formula & space group & functional & result & measured \\
\hline
Ba$_3$GeS$_5$ & Pnma, No. 62 & revTPSS & lattice parameter a 12.027 Å; cell length b 9.610 Å; lattice constant c 8.600 Å & a = 12.053, b = 9.55, c = 8.598 Å (296 K, diffraction, on the paper's own axes) \\
Bi$_{12}$SiO$_{20}$ & I23, No. 197 & r²SCAN+D3 & lattice parameter a 10.082 Å & a = 10.104 Å (cubic, 296 K) \\